Calculated properties

* Re3Te2Se2Br, ultrathin sheet, strained +1.5% along both in-plane axes: DFT-PBE average nearest-neighbor distance 2.579 Å, height difference Δz between the highest and lowest atoms 8.316 Å, shortest Br–X distance (X in the first shell) 2.529 Å, distance from Br to its farthest first-shell neighbor 2.529 Å
* intermetallic AuCuSn2 (C2/m): PET-OMAD-S (machine-learned potential) compression modulus 85 GPa
* ordered Si0.5Ge0.5 (P3m1), uniaxial strain ∥ [1-100]: -0.5%: GFN1-xTB (tight binding) lowest Γ-point phonon frequency excluding acoustic modes (imaginary reported as negative) 50.15 cm⁻¹
* CdZn2O3 (P3m1), -1% biaxial strain in the (0001) plane: DFT-PBE E_strained − E_unstrained 1.492 meV/atom, average in-plane normal stress (+ tensile, − compressive) -1.627 GPa
* yttrium scandium indium nitride YScIn2N4 (R-3m): AM05 hole eff. mass (directional harmonic avg.) 0.411 m_e
* wurtzite gallium phosphide (P6_3mc): DFT-PBEsol lattice constant a 3.830 Å, c-axis lattice parameter 6.313 Å, ρ 4.171 g/cc, average nearest-neighbor distance 2.350 Å [experimental value: GaP (P63mc): a = 3.839, c = 6.34 Å (nanostructure, powder X-ray diffraction); GaP (cubic -43m, F-43m): density = 4130 kg/m³]
* tungsten disulfide (WS2), ultrathin sheet, strained +1% along both in-plane axes: DFT-HSE06 ionization energy 6.26 eV
* germanium difluoride (GeF2) (Pnma): PBE+D3(BJ) lattice constant a 8.434 Å, lattice constant b 5.338 Å, c-axis lattice parameter 4.375 Å, ρ 3.731 g/cc, average nearest-neighbor distance 1.901 Å, shortest Ge–X distance (X in the first shell) 1.855 Å [experimental value: GeF2 (orthorhombic, P212121): density = 3.64 g/cm³ (298 K)]
* GeSiO4 (Cmmm): SevenNet-l3i5+D3(BJ) (machine-learned potential) (remark: without LO-TO splitting) maximum zone-center phonon frequency (no LO-TO splitting) 873 cm⁻¹
* CaNi4PbSi2 (P-6m2): SevenNet-0 (machine-learned potential) formation enthalpy -0.37 eV atom⁻¹
* potassium magnesium fluoride fluoroperovskite, under biaxial strain of +2.4% in the (001) plane: DFT-PBE average volume per atom 13.7 Å^3/atom [experimental value: unstrained KMgF3 (Pm-3m): volume = 12.70 Å³/atom (diffraction)]
* tin antimonide (SnSb) (P4/mmm), uniaxial strain ∥ [110]: +0.75%: PET-OMAD-S (machine-learned potential) lowest Γ-point phonon frequency excluding acoustic modes (imaginary reported as negative) 30.13 cm⁻¹
* platinum germanide Pt2Ge (P6_3/mmc): rev-vdW-DF2 density of states N(E) averaged over approximately E_F ± 0.2 eV 0.594 states/eV per atom
* scandium gallium oxide Sc3GaO6 (R3), using the In3GaO6 cell parameters: PBE0 calculated minimum direct energy gap 6.226 eV
* cadmium magnesium tin oxide CdMgSn2O6 (R3), under biaxial strain of -2.4% in the (11-20) plane: DFT-PBE average volume per atom 12.2 Å^3/atom
* indium gallium aluminum nitride In2GaAlN4 (P3m1), under biaxial strain of +0.5% in the (0001) plane: PET-MAD-S 1.6 (machine-learned potential) E_strained − E_unstrained 0.663 meV/atom, average in-plane normal stress (+ tensile, − compressive) 1.598 GPa
* zirconium molybdenum nitride ZrMo3N4 (P-3m1): PET-OMAD-S (machine-learned potential) average volume per atom 10.3 Å^3/atom
* yttrium lutetium oxide YLuO3 (P3m1): DFT-PBE stiffness matrix element C13 95.64 GPa, stiffness matrix element C33 180.4 GPa, stiffness matrix element C44 80.27 GPa, Poisson's ratio (Voigt–Reuss–Hill average) 0.373, longitudinal wave speed c_L in a polycrystal 5.054 km s⁻¹, S-wave velocity of the polycrystalline material 2.271 km s⁻¹
* Hf2Au (I4/mmm), +1.5% biaxial strain in the (001) plane: DFT-PBEsol (remark: without LO-TO splitting) maximum zone-center phonon frequency (no LO-TO splitting) 166 cm⁻¹
* potassium tetrasilicate (K2Si4O9) (P-1), uniaxial strain ∥ [100]: -1.6%: DFT-PBEsol lattice constant a 4.888 Å, lattice constant b 8.437 Å, c-axis lattice parameter 12.25 Å, ρ 2.338 g/cc, average nearest-neighbor distance 1.748 Å, shortest K–X distance (X in the first shell) 2.643 Å [experimental value: unstrained K2Si4O9 (phase not stated): density = 2.335 g/cm³]
* wurtzite beryllium selenide: GW (G0W0@PBE) calculated minimum direct energy gap 5.236 eV [experimental value: BeSe (zincblende, F-43m): smallest direct gap = 5.5 eV (direct gap at zone centre)]
* yttrium scandium indium nitride YSc2InN4 (I-4m2), under biaxial strain of +0.75% in the (001) plane: HSEsol calculated energy gap 1.76 eV
* lead zirconium titanium oxide Pb3ZrTi2O9 (Pm): DFT-PBEsol (remark: doubtful) electron effective mass m* 0.95 m_e
* Fe3Co3Mg2C2 (P4mm), +1% uniaxial strain along [110]: SevenNet-0 (machine-learned potential) E_strained − E_unstrained 0.488 meV/atom, σ_uniaxial (tensile > 0) 1.417 GPa
* indium monoselenide (InSe), ultrathin sheet: DFT-PBE electron affinity (EA) 4.55 eV
* FePd (R-3m): PET-OMat-S (machine-learned potential) compression modulus 158 GPa
* cadmium mercury zinc oxide CdHg2Zn3O6 (Cm), under biaxial strain of -3% in the (100) plane: DFT-PBEsol calculated energy gap 0.00 eV
* tungsten titanium molybdenum silicide W3Ti4MoSi8 (Pm): LAK (remark: doubtful: it includes the strain energy of another functional's geometry) formation enthalpy -0.31 eV atom⁻¹
* intermetallic FeCoNi (P3m1), under biaxial strain of +1% in the (0001) plane: DFT-PBE net magnetization 1.61 Bohr magnetons per atom [experimental value: unstrained Fe0.3333Co0.3333Ni0.3333 (alloy, Fm-3m): saturation moment per atom = 1.7 μB (5 K, SQUID magnetometry)]
* ordered In0.5Sc0.5N (P3m1): DFT-PBEsol (remark: without LO-TO splitting) maximum zone-center phonon frequency (no LO-TO splitting) 560 cm⁻¹
* zirconium titanium nitride ZrTi2N3 (C2/m), under biaxial strain of +1.2% in the (010) plane: DFT-r2SCAN density of states N(E) averaged over approximately E_F ± 0.4 eV 0.399 states/eV per atom, E_strained − E_unstrained 4.841 meV/atom, average in-plane normal stress (+ tensile, − compressive) 6.307 GPa
* ordered Ta0.5Nb0.5Co3 (P-6m2), uniaxial strain ∥ [11-20]: -1.5%: PET-OMat-S (machine-learned potential) average volume per atom 12.0 Å^3/atom